First-principles data

* body-centered cubic molybdenum: GGA-PBE atomic volume 15.8 Å³ per atom; vs measured: volume 15.59 Å³/atom (diffraction)
* Mn₂FeCo (P4/mmm): SevenNet-0 (machine-learned potential) atomic volume 11.2 Å³ per atom
* Ga₂NP (P3m1), -2.4% biaxial strain parallel to (0001): GGA-PBEsol atomic volume 14.9 Å³ per atom
* TaMoCo₆ (P4/mmm): GGA-PBEsol atomic volume 11.3 Å³ per atom